Computed values

We ran DFT (PBE) on stannite copper manganese tin sulfide and found that its mean atomic volume is 21.1 Å³ per atom. We ran DFT (r2SCAN) on Ag2LiScCl6 (Fm-3m) (at p = 6 GPa) and found that its mean atomic volume is 20.3 Å³ per atom. We ran DFT-LDA on LiZnSb (P63mc) (+2.4% uniaxial strain along [010]) and found that its mean atomic volume is 19.1 Å³ per atom. We ran DFT (PBEsol) on PbCdSe2 (R-3m) (at p = 1 GPa) and found that its mean atomic volume is 24.8 Å³ per atom. We ran DFT (PBE) on GaAl2PAs2 (I-4m2) (ε_biax = +1% in the (001) plane) and found that its mean atomic volume is 22.9 Å³ per atom. When copper(I) bromide-V is calculated with MS2, the mean atomic volume is 20.1 Å³ per atom. In experiments on CuBr (F-43m), the volume is 23.03 Å³/atom (diffraction). When germanium-I (at p = 8 GPa) is calculated with PET-MAD-S 1.6 (machine-learned potential), the mean atomic volume is 20.8 Å³ per atom. Measurements on Ge (Fd-3m) at ambient pressure find a volume of 22.63 Å³/atom (diffraction). When Pt5Pd2NiSi8 (Pm) (under uniaxial strain of -1.2% in the [010] direction) is calculated with DFT (PBE), the mean atomic volume is 14.9 Å³ per atom.